Simulation summary

At the WC+SOC level, rock-salt TaC shows a density of states within about 0.2 eV of the Fermi level of 0.316 states/eV per atom and a mean Fermi velocity of 9.424 10⁵ m/s.
At the r2SCAN level, NbWO$_{4}$ (space group Cmmm, No. 65) (remark: doubtful: the average over energy may be far from the value at the Fermi level itself, and can even change the other way) shows a density of states within about 0.2 eV of the Fermi level of 0.478 states/eV per atom.
At the LDA level, Mo3Mn3IrPt (space group Pm) (+3% biaxial strain in the (001) plane) shows a density of states within about 0.2 eV of the Fermi level of 1.163 states/eV per atom, an energy relative to the unstrained cell of 35.29 meV/atom and a mean in-plane stress, positive in tension of 13.94 GPa.
According to PBEsol, Hf (space group P6/mmm, No. 191) has a density of states within about 0.2 eV of the Fermi level of 0.818 states/eV per atom.
According to PW91, WMo3N4 (space group P-3m1) (+3% biaxial strain in the (0001) plane) has a density of states within about 0.2 eV of the Fermi level of 0.422 states/eV per atom.
According to AM05, hcp Cd (-1% isotropic strain within the (0001) plane) (remark: doubtful) has a density of states within about 0.2 eV of the Fermi level of 0.204 states/eV per atom.
According to PBE, ordered NiGe$_{0.5}$Si$_{0.5}$ (space group Pmn2$_{1}$, No. 31) (remark: doubtful) has a density of states within about 0.2 eV of the Fermi level of 0.316 states/eV per atom.
At the r2SCAN level, Bi$_{3}$N$_{5}$ (space group Imm2, No. 44) (remark: doubtful) shows a density of states within about 0.2 eV of the Fermi level of 0.177 states/eV per atom.
At the PBE level, ZrTaTi2Si4 (space group Pmmm) (at 2 GPa) shows a density of states within about 0.2 eV of the Fermi level of 0.519 states/eV per atom.
At the PBEsol level, Co$_{3}$Fe (space group C2/m, No. 12) ((001) in-plane biaxial strain of +2.4%, no out-of-plane cell relaxation) shows a density of states within about 0.2 eV of the Fermi level of 0.958 states/eV per atom, a mean Fermi velocity of 2.972 10⁵ m/s, a spin polarisation near the Fermi level of -66.83 %, a largest spin moment on one atom of 2.545 μB and a mean in-plane stress, positive in tension of 10.59 GPa.
According to PBEsol, rock-salt YSe (space group Fm-3m) (-2% biaxial strain in the (001) plane) has a density of states within about 0.2 eV of the Fermi level of 0.464 states/eV per atom, a mean Fermi velocity of 8.772 10⁵ m/s, an energy relative to the unstrained cell of 15.16 meV/atom and a mean in-plane stress, positive in tension of -5.398 GPa.
According to PBEsol, HgSnNAs (space group R3m, No. 160) (in the unit cell of CdSnNAs) has a density of states within about 0.2 eV of the Fermi level of 0.505 states/eV per atom and a mean Fermi velocity of 3.525 10⁵ m/s.
At the r2SCAN level, hcp Ag (space group P6$_{3}$/mmc, No. 194) shows a density of states within about 0.2 eV of the Fermi level of 0.275 states/eV per atom and a mean Fermi velocity of 13.91 10⁵ m/s.
According to PBEsol, VNb2GeSi5 (space group I4mm) has a density of states within about 0.2 eV of the Fermi level of 0.351 states/eV per atom.
When AgNiO2 (2H delafossite, charge-ordered tripled cell, P6322) is measured, the ordered moment is 1.552 μB (for Ni, 4 K, neutron powder diffraction). According to r2SCAN, 2H-AgNiO2 (space group P63/mmc) has a density of states within about 0.2 eV of the Fermi level of 0.408 states/eV per atom, a spin polarisation near the Fermi level of 100 % and a largest spin moment on one atom of 0.983 μB.
At the PBE level, BiInO2Te (space group I4mm) shows a density of states within about 0.2 eV of the Fermi level of 0.180 states/eV per atom.